[r2SCAN+D3(BJ)] WAlScO6 (P-31c): lowest zone-centre optic mode frequency (negative when imaginary) = 112.2 cm⁻¹, average high-frequency dielectric constant = 4.721, mean long-wavelength refractive index = 2.173, double refraction (ne − no) = -0.090
[r²SCAN] PtTa3N (Pm-3m), on the lattice of V3PtN: lowest zone-centre optic mode frequency (negative when imaginary) = 155.6 cm⁻¹
[r²SCAN] Al2NiPtCu2 (P4mm): mass density = 9.440 g/cc, mean nearest-neighbor separation = 2.496 Å, lattice parameter a = 3.013 Å, c = 8.427 Å, average distance from the Cu site to its first coordination shell = 2.658 Å
[r²SCAN] K3TeH (Pm-3m): mean atomic volume = 30.4 Å3/atom
[optB88-vdW] TaMoGe2Si2 (C2/m): calculated Eg = 0.00 eV
[r²SCAN] TiSiO4 (Cmmm): mean atomic volume = 9.1 Å3/atom
[HSE] Co2NiFe3 (Cmmm) (remark: doubtful: the cell isn't fully relaxed; without LO-TO splitting): highest optical phonon frequency at Γ = 289 cm⁻¹
[r2SCAN+rVV10] CuAlSe2 (P42/m): calculated minimum direct band gap = 3.005 eV [experiment: CuAlSe2 (I-42d): band gap = 2.65 eV]